How well do first-principles methods describe 19H-SiC?

Volume
- calculated, GGA-PBE: 10.5 Å³/atom
- calculated, CHGNet 0.3.0+D3(BJ) (machine-learned potential): 10.26 Å³/atom
- calculated, WC: 10.4 Å³/atom
- calculated, SevenNet-0 (machine-learned potential): 10.5 Å³/atom
- calculated, PET-OMat-S+D3(BJ) (machine-learned potential): 10.27 Å³/atom
- calculated, MACE-MPA-0 (machine-learned potential): 10.57 Å³/atom
- calculated, r²SCAN: 10.32 Å³/atom
- calculated, PET-OMAD-S+D3(BJ) (machine-learned potential): 10.17 Å³/atom
- calculated, GGA-PBEsol: 10.35 Å³/atom
- calculated, SevenNet-l3i5+D3(BJ) (machine-learned potential): 10.27 Å³/atom
- calculated, non-SCC DFTB (tight binding): 10.54 Å³/atom
- calculated, Vashishta (force field): 10.3 Å³/atom
- calculated, GFN1-xTB (tight binding): 11.29 Å³/atom
- calculated, MEAM (force field): 10.35 Å³/atom
- expt.: 10.34 Å³/atom (diffraction)

Lattice constant a
- calculated, r²SCAN: 3.077 Å
- calculated, GGA-PBE: 3.094 Å
- calculated, GGA-PBEsol: 3.08 Å
- expt.: 3.08 Å (19H)
- expt.: 3.073 Å (α, 19-layer)

Lattice constant c
- calculated, r²SCAN: 47.84 Å
- calculated, GGA-PBEsol: 47.87 Å
- calculated, GGA-PBE: 48.1 Å
- expt.: 47.75 Å (α, 19-layer)